Simulation summary

According to LAK, magnesite (MgCO$_{3}$) in R$\bar{3}$c has a bulk modulus K of 122 GPa. Measurements on it find a bulk modulus of 114 GPa (Voigt-Reuss-Hill average of ultrasonic constants).
According to optB86b-vdW, Laves phase CsBi2 in Fd-3m has a lattice parameter along the a axis of 9.683 Å. In experiments on it, a = 9.76 Å (C15 Cu2Mg type).
According to PET-OMATPES (a learned potential that was trained on r2SCAN), at its own relaxed structure and not DFT's, H$_{3}$PO$_{4}$ in P2$_{1}$/c has a mean atomic volume of 9.6 Å^3/atom. Experiment gives it a volume of 8.67 Å³/atom (295 K, diffraction).
According to rVV10, Heusler SnNiCu$_{2}$ has a mean atomic volume of 14.3 Å^3/atom. When it is measured, the volume is 13.26 Å³/atom (diffraction).
According to HSEsol, rock-salt LiBr in Fm-3m has a theoretical minimum direct energy gap of 6.23 eV. Experiment gives LiBr (Fm-3m) a band gap of 7.6 eV (rock salt, mostly low-temperature values).
At the rev-vdW-DF2 level, ferroelectric LiTaO3 in R3c shows a longitudinal sound speed of 5.80 km/s, a shear-wave speed of 3.47 km/s and a Debye temperature T$_{D}$ of 519 K. Measurements on it find a longitudinal speed of sound of 6.19 km/s, a transverse speed of sound of 3.514 km/s (trigonal, 298 K, Hill average of measured adiabatic single-crystal elastic constants) and a Debye temperature of 452 K (diffraction, tantalum-rich crystal, X-ray Debye-Waller factor).
According to LDA, L12 Al$_{3}$Li has a mean atomic volume of 15.6 Å^3/atom.
At the DD-RSH-CAM with spin-orbit coupling level, ZrCuRbSe$_{3}$ in Cmcm (structure from r2SCAN with the rVV10 vdW correction) shows a theoretical minimum direct energy gap of 1.19 eV. In the lab, it shows a band gap of 0.95 eV (diffuse reflectance).
At the BLYP level, CrCl$_{2}$ in Pnnm (remark: it relaxed far from the starting structure) shows a lattice parameter along the a axis of 11.281 Å, a cell parameter along the b axis of 11.628 Å and a unit-cell parameter c of 3.433 Å. In experiments on it, a = 5.957, b = 6.621, c = 3.48 Å (diffraction, on the paper's own axes).
According to r2SCAN0, rocksalt RbF in Fm$\bar{3}$m has a theoretical minimum direct energy gap of 8.99 eV. Experiment gives it a band gap of 10.3 eV.
At the r2SCAN+rVV10 level, 1T-ZrS$_{2}$ shows a clamped-ion dielectric permittivity ε(∞) of 8.06. As measured, it has an electronic permittivity of 9.23 (CdI2 type, in the basal plane, 298 K, infrared reflectance).
According to MS2, orthorhombic CaGeO$_{3}$ perovskite has a modulus of elasticity in shear (isotropic) of 110 GPa, an effective isotropic Young modulus Y of 276 GPa, a Poisson's ratio of a randomly oriented polycrystal of 0.256, an elastic constant C$_{11}$ of 320 GPa, an elastic constant C$_{12}$ of 120 GPa and an elastic constant C$_{13}$ of 107 GPa. Experimentally, it has a shear modulus of 109.5 GPa (ultrasonic interferometry with synchrotron X-rays).